First-principles data

(100) wurtzite-derived zinc silicon nitride surface, d_slab = 10.5 Å by r2SCAN -> average nearest-neighbor distance 1.760 Å, film thickness t from the outermost nuclear positions 8.967 Å, shortest interatomic contact 1.636 Å
aluminum chloride (AlCl3), Si substituting for Al (SiAl) in a sheet, 1 in every 8 substituted by WC -> E_vac − E_CBM 5.03 eV
indium gallium selenide InGa3Se4 [P2_1/m] by r2SCAN+D3(BJ) -> average spacing between neighboring layers 8.170 Å
cubic cadmium fluoride by PBE -> volume per atom 13.8 Å³/atom; vs experiment: volume = 13.03 Å³/atom (diffraction)
palladium gallium antimonide Pd2GaSb, thin film exposing the (100) face, slab thickness of about 7 Å, indexed in the ordered cell, Sb atoms nearest the surface replaced with As by PBEsol -> E_vac − E_F 4.69 eV
half-Heusler NiZnSb, Fe substituting for Ni (FeNi), 1 in every 8 substituted by PBE (remark: doubtful: it includes the strain energy of another functional's geometry) -> substitutional energy 1.04 eV
IrCo5 [Cmmm] by MACE-MPA-0 (machine-learned potential) -> softest optical mode frequency at q = 0 (negative if unstable) 122.9 cm-1
NiSbSe [P213], neutral Ni-on-Se antisite, 24-atom cell by PBEsol -> mean outward displacement of first-shell atoms from the defect site -0.066 Å, displacement d_max of the most displaced host atom 0.430 Å
lithium manganese arsenide LiMnAs [P4/nmm], Zn substituting for Li (ZnLi), 1 in every 8 substituted by PBEsol (remark: doubtful) -> electronic DOS in a window of about ±0.4 eV centered on the Fermi energy 0.321 states/eV per atom
BiSbSTe2 [R3m], nanosheet, 1-layer by LDA (remark: doubtful) -> E_vac − E_CBM 4.34 eV
(111) cubic barium chloride surface [Fm-3m], d_slab = 17.1 Å by PBE -> IP 7.10 eV
(110) ZrTiGe2Si2 surface [F222], d_slab = 8.8 Å by PBE -> E_vac − E_F 3.98 eV
SbI4 [Imma], Ge substituting for Sb (GeSb), 1 in every 6 substituted by PBE+D3(BJ) -> a 8.450 Å, lattice parameter b 8.398 Å, c-axis length 10.80 Å, average distance from the impurity site to the 6 nearest atoms 2.959 Å, atomic volume change ΔΩ/Ω_0 -0.527 %
niobium tungsten molybdenum selenide NbW2MoSe8 [P-6m2], P substituting for Se (PSe) (site 3 of 4), 1 in every 24 substituted by PBE+D3(BJ) -> substitutional energy 1.21 eV
platinum palladium silicide Pt3PdSi4 [Pmc2_1], Ga substituting for Pt (GaPt) (site 1 of 3), with 8.33% gallium by PBEsol -> electronic DOS in a window of about ±0.4 eV centered on the Fermi energy 0.294 states/eV per atom
scandium aluminum indium nitride Sc3AlIn2N6 [C2/m] by LDA (VWN) -> calculated energy band gap 1.53 eV